Crystal  Symmetry  Case  Functional  Result  experiment
monoclinic TiYO₃F  No. 12  -  r2SCAN  highest phonon frequency 845 cm-1; highest longitudinal phonon frequency at gamma 845 cm-1; mean phonon frequency 350 cm-1; Debye temperature of the mean phonon frequency 671 K; widest phonon gap 0 cm-1; zero point energy 65.0 meV/atom  -
delta-diyttrium trisulfide  No. 11  -  r2SCAN  volume 24 Å³/atom  volume = 23.57 Å³/atom (293 K, diffraction)
monoclinic Sr₄O₄Se₃  No. 6  -  r2SCAN  largest shear thickness coupling k2 11.5 %; largest clamped film e31f 1.18 C/m²; largest harvesting figure 12.4 GPa  -
monoclinic Ca₄YO(BO₃)₃ (calcium yttrium oxoborate)  No. 8  -  r2SCAN  mean on site force constant (Ca) 143 N/m; mean on site force constant (Y) 223 N/m; mean on site force constant (B) 626 N/m; mean on site force constant (O) 290 N/m  -
CaNb2O3(PO4)2  C2/c  at 300 K  r2SCAN  frequency below which heat is carried in 100 nm grains (50%) 83 cm-1; frequency below which heat is carried in 100 nm grains (90%) 319 cm-1  -
tetragonal LaTeCl  No. 129  -  r2SCAN+rVV10 and r2SCAN  mean longitudinal polar phonon 23 meV  -
monoclinic PrHF₁₀B₂  No. 11  -  r2SCAN  electronic permittivity 1.98; ionic permittivity 3.43; refractive index 1.41; birefringence 0.008; reflectance below the gap 0.029; electronic polarisability 10.1 Å³ per formula unit  -
CaVF4  C2/c  -  r2SCAN+U  rms displacement at 298 K (F, a) 0.102 Å; rms displacement at 298 K (F, b) 0.107 Å; rms displacement at 298 K (F, c) 0.103 Å  -